{"formula": "FeB-type TiSi", "sg": "Pnma", "xc": "HSEsol", "a-axis lattice constant [angstrom]": 6.411, "b-axis lattice constant [angstrom]": 3.605, "lattice constant c [angstrom]": 4.940, "experiment": "a = 6.55, b = 3.64, c = 4.99 Å (published cell of synthetic TiSi, on the paper's own axes)"}
{"formula": "body-centered cubic Nb", "xc": "revTPSS", "a-axis lattice constant [angstrom]": 3.285, "experiment": "a = 3.294 Å"}
{"formula": "cubic NiSe2", "xc": "revPBE+D3", "remark": "D3 may have made this false", "a-axis lattice constant [angstrom]": 5.820, "experiment": "a = 5.96 Å (pyrite)"}
{"formula": "NaCl-type CaSe", "xc": "PBEsol", "a-axis lattice constant [angstrom]": 5.866, "experiment": "a = 5.924 Å"}
{"formula": "inverse Heusler CoFe2Ga", "xc": "optB88-vdW", "a-axis lattice constant [angstrom]": 5.713}
{"formula": "orthorhombic Al2NiY", "sg": "Cmcm", "xc": "MS2", "a-axis lattice constant [angstrom]": 4.014, "b-axis lattice constant [angstrom]": 10.222, "lattice constant c [angstrom]": 6.829}
{"formula": "Heusler Fe2MnSi", "xc": "rev-vdW-DF2", "a-axis lattice constant [angstrom]": 5.561, "experiment": "a = 5.669 Å (X-ray diffraction)"}
{"formula": "β-NaFeO2-type InLiS2", "xc": "PBE0", "a-axis lattice constant [angstrom]": 6.928, "b-axis lattice constant [angstrom]": 8.091, "lattice constant c [angstrom]": 6.520, "experiment": "a = 6.887, b = 8.05, c = 6.474 Å (diffraction, on the paper's own axes)"}
{"formula": "tetragonal Br5RbSn2", "sg": "I4/mcm", "xc": "BLYP", "a-axis lattice constant [angstrom]": 9.012, "lattice constant c [angstrom]": 15.939, "experiment": "a = 8.433, c = 14.735 Å (tetragonal, (NH4)Pb2Br5 type, 295 K, neutron powder diffraction)"}
{"formula": "orthorhombic I2O6Pd", "sg": "Pbca", "xc": "HSE06", "a-axis lattice constant [angstrom]": 6.245, "b-axis lattice constant [angstrom]": 6.398, "lattice constant c [angstrom]": 14.717, "experiment": "a = 5.839, b = 6.037, c = 15.071 Å (293 K, diffraction, on the paper's own axes)"}
{"formula": "2MC-IO7Sb5", "xc": "r2SCAN+rVV10", "a-axis lattice constant [angstrom]": 6.770, "b-axis lattice constant [angstrom]": 12.652, "lattice constant c [angstrom]": 13.475, "lattice parameter β [degrees]": 121.19}
{"formula": "Ba2SmInSe5", "sg": "Cmc21", "xc": "MS2", "a-axis lattice constant [angstrom]": 4.306, "b-axis lattice constant [angstrom]": 19.029, "lattice constant c [angstrom]": 13.341, "experiment": "a = 4.287, b = 18.805, c = 13.25 Å (153 K, diffraction, on the paper's own axes)"}
{"formula": "hexagonal K2O9Si4", "sg": "P6_3/m", "xc": "r2SCANh", "a-axis lattice constant [angstrom]": 6.602, "lattice constant c [angstrom]": 9.511, "experiment": "a = 6.612, c = 9.51 Å (high-pressure phase K2SiSi3O9)"}
{"formula": "tetragonal AuCl3Cs perovskite", "sg": "I4/mmm", "xc": "rev-vdW-DF2", "a-axis lattice constant [angstrom]": 7.387, "lattice constant c [angstrom]": 10.873, "experiment": "a = 7.49, c = 10.87 Å (tetragonal perovskite superlattice)"}
{"formula": "orthorhombic Se2Si", "sg": "Ibam", "xc": "HSE06", "a-axis lattice constant [angstrom]": 6.637, "b-axis lattice constant [angstrom]": 11.359, "lattice constant c [angstrom]": 5.890, "experiment": "a = 6.003 Å (quoted from Pearson's Handbook, on the paper's own axes)"}
{"formula": "stannite Cu2GeSe4Zn", "sg": "I-42m", "xc": "MS2", "a-axis lattice constant [angstrom]": 5.556, "lattice constant c [angstrom]": 11.139, "experiment": "a = 5.61 Å (reported as stannite, Cu/Zn disorder likely, X-ray diffraction)"}